| Crystal | Symmetry | Case | lab value | Theory | Remark | Result |
|---|---|---|---|---|---|---|
| FeCo3B4 | Pm | - | - | r2SCAN, from the optical spectrum | - | plasma energy of the free electrons 1.88 eV |
| Mg4ZnSe5 | R3m | temperature: 300, mass of: Se, mass: 127.6 | - | Boltzmann equation in r2SCAN+rVV10, with Se's mass set to 127.6 | - | mean lattice thermal conductivity at 300 K by the Boltzmann equation in r2SCAN, with one element's mass changed 13.00 W/(m K); lattice thermal conductivity in its best direction at 300 K by the Boltzmann equation in r2SCAN, with one element's mass changed 13.88 W/(m K); lattice thermal conductivity in its worst direction at 300 K by the Boltzmann equation in r2SCAN, with one element's mass changed 11.25 W/(m K); ratio of the best direction's lattice thermal conductivity to the worst's at 300 K by the Boltzmann equation in r2SCAN, with one element's mass changed 1.23; mean lattice thermal conductivity with one isotope of each element at 300 K by the Boltzmann equation in r2SCAN, with one element's mass changed 13.98 W/(m K); mean width of the phonons, as a share of their frequency, at 300 K by the Boltzmann equation in r2SCAN, with one element's mass changed 0.74 % |
| Sr3TaAs3O | Pnma | - | - | r2SCAN+rVV10 | - | lattice thermal conductivity in its best direction at 300 K by the Boltzmann equation in r2SCAN 4.30 W/(m K) |
| AgAuO2 | P21/c | - | - | r2SCAN | - | magnetic moment 0.00 μB/atom |
| SrCa3Si4 | Pmm2 | - | - | phonons alone in r2SCAN, at 300 K | - | mean free path of electrons at 300 K in r2SCAN 8.4 nm |
| CsErCdTe3 | Cmcm | - | - | r2SCAN+rVV10 | 4f levels left out | calculated band gap 1.84 eV |
| CuGaI4 | P-42c | - | - | r2SCAN+rVV10 | - | change of the mean refractive index with pressure 67.80 10⁻³ per GPa; largest stress-optic coefficient 61.25 per TPa; largest acousto-optic figure of merit for longitudinal sound 129.02 10⁻¹⁵ s³/kg; largest Brillouin figure n⁷p²/ρv 1313 10⁻⁹ m² s/kg |
| rhombohedral Bi2Te3 | R-3m | - | shear modulus 18 GPa (polycrystal, 300 K, resonant ultrasound), Young's modulus 32.4 GPa (single crystal, bulk, nanoindentation) | r2SCAN+rVV10 | - | shear modulus 18 GPa; Young's modulus 45 GPa |
| schafarzikite-type NiSb2O4 | - | - | - | r2SCAN+U | without scattering by spins | lattice thermal conductivity along a at 300 K by the Boltzmann equation in r2SCAN+U 2.87 W/(m K); lattice thermal conductivity along b at 300 K by the Boltzmann equation in r2SCAN+U 2.87 W/(m K); lattice thermal conductivity along c at 300 K by the Boltzmann equation in r2SCAN+U 4.12 W/(m K); lattice thermal conductivity in its best direction at 300 K by the Boltzmann equation in r2SCAN+U 4.12 W/(m K); mean lattice thermal conductivity with one isotope of each element at 300 K by the Boltzmann equation in r2SCAN+U 3.32 W/(m K) |
| MgBe2P2 | P-3m1 | - | - | G₀W₀@HSE06 with spin-orbit coupling | - | inversion energy by G0W0 (negative if inverted) 4.06 eV; margin of the class by G0W0 4.06 eV |
| Ta4NiAl(101) surface | P4/mcc | NSP calculation | - | r2SCAN | - | work function 4.30 eV |
| half-Heusler ZrNiSn | F-43m | - | - | HSE06 | - | formation energy -0.80 eV/atom |
| Ti3O4 | I4/mmm | - | - | r2SCAN | - | formation energy -3.01 eV/atom |
| α-MnO2 | - | - | thermal conductivity 0.65 W/(m K) (α, 300 K, n-type, hydrothermally synthesized sample) | Boltzmann equation in r2SCAN+U | without scattering by spins | ratio of the best direction's lattice thermal conductivity to the worst's at 300 K by the Boltzmann equation in r2SCAN+U 3.08; lattice thermal conductivity in its worst direction at 300 K by the Boltzmann equation in r2SCAN+U 36.41 W/(m K); mean lattice thermal conductivity at 300 K by the Boltzmann equation in r2SCAN+U 61.61 W/(m K); mean lattice thermal conductivity in r2SCAN+U at 300 K in grains of 20 nm 12.06 W/(m K) |
| AlTi2O5(100) surface | Cmc21 | - | - | r2SCAN | - | surface energy 1.10 J/m2 |
| PdBe2 | Fddd | - | - | r2SCAN | - | volume 10.3 Å³/atom |
| InAlBi2 | I-42d | - | - | r2SCAN | - | width of the hyperbolic range of photon energy 0.00 eV; chroma C* 4; lightness L* 69; redness a* 4; yellowness b* 1; share of sunlight that a flat surface absorbs 56 % |
| YBC | C2/m | - | - | r2SCAN | - | calculated band gap 0.00 eV |
| Ti5Ga3B(11-22) surface | P63/mcm | - | - | r2SCAN | - | surface energy 2.07 J/m2 |
| Ca2In2S5 | P-3m1 | - | - | r2SCAN | - | bulk modulus 32 GPa |
| SrEr2O4 | Pnma | - | - | HSE06 | 4f levels left out | calculated least direct gap 5.33 eV |
| HoNiCu4 | P-6m2 | (11-21) surface, no spin | - | PBEsol | - | work function 4.14 eV |
| KInBr4 | Pnna | - | - | r2SCANh, of the electrons alone, at long wavelengths | - | birefringence 0.025; refractive index 1.684 |
| antipolar orthorhombic ZrO2 | - | - | bulk modulus 220 GPa (orthorhombic-I, powder, isothermal, high-pressure phase, extrapolated to zero pressure, K' assumed 5, diamond anvil cell XRD) | r2SCAN+rVV10 | - | bulk modulus 227 GPa |